- Au in Fm-3m, (001) surface, 4.2 Å film: PBEsol vacuum work function 5.5 eV [measured: work function 5.47 eV (fcc, single crystal, (001) face)]
- B2 NiAl in Pm-3m, (110) surface, 12.3 Å film: PBEsol vacuum work function 5.0 eV [measured: work function 4.8 eV (single crystal, (110) face)]
- CuClBr in Cm, two-dimensional crystal, 1L: PBE+D3(BJ) (remark: doubtful) vacuum work function 6.6 eV
- CoNiSi2(100) surface in Pmn21, 9.5 Å thick layer: PBE vacuum work function 4.7 eV
- B2 YAu(110) surface in Pm-3m, 5.1 Å thick layer: revPBE vacuum work function 3.1 eV
- ordered TiGa0.5Al0.5(110) surface in Pmmm, 4.6 Å thick layer: PBE vacuum work function 4.3 eV
- Mo in Im-3m, (110) surface, 8.9 Å film: PBE vacuum work function 4.6 eV [measured: work function 4.95 eV ((110) face)]
- PdNiGe2(100) surface in Pmn21, 5.3 Å thick layer: PBEsol vacuum work function 4.5 eV
- ordered NbS0.5TeSe0.5, two-dimensional crystal: r2SCAN+rVV10 vacuum work function 5.2 eV
- Ta2TiVC4(010) surface in C2/m, 7.7 Å thick layer: PBEsol vacuum work function 4.0 eV
- BiSb3Te6, Pb substituting for Sb (site 1 of 3) in a sheet, 1 in 6: PBEsol (remark: doubtful) vacuum work function 5.1 eV
- D011 NiAl3(010) surface, 11.1 Å thick layer: PBE vacuum work function 3.9 eV
- Fe3C2(110) surface in I4/mmm, 6.0 Å thick layer: PBE vacuum work function 4.9 eV
- SrB6(110) surface in Pm-3m, 8.9 Å thick layer: PBEsol vacuum work function 4.9 eV [measured: SrB6 (Pm-3m): work function 2.67 eV (Richardson constant 0.14 A/cm2K2)]
- Co3Al4(010) surface in Cm, 6.8 Å thick layer: LDA vacuum work function 4.1 eV
- Nb3Sn in Pm-3m, (111) surface, 7.2 Å film: PBE vacuum work function 4.2 eV
- D022-TiGa3(100) surface, 5.7 Å thick layer: PBE vacuum work function 4.3 eV
- Cu2InAl3 in Fmm2, (110) surface, 8.6 Å film: PBEsol vacuum work function 4.3 eV
- ordered W0.75Mo0.25Si2(010) surface in Cmmm, 11.7 Å thick layer: PBEsol vacuum work function 4.5 eV
- WTiO4 in P21/c, (001) surface, 7.4 Å film: PBEsol vacuum work function 4.2 eV
- Ti2CSi(100) surface in P21/m, 9.3 Å thick layer: AM05 vacuum work function 3.2 eV
- Heusler TiFe2Sn in Fm-3m, (110) surface, 10.5 Å film: PBEsol (remark: doubtful) vacuum work function 4.5 eV
- IrSn4(110) surface in Ccce, 5.6 Å thick layer: PBE vacuum work function 4.3 eV
- LaRhGe3 in I4mm, (100) surface, 4.4 Å film: r²SCAN vacuum work function 4.2 eV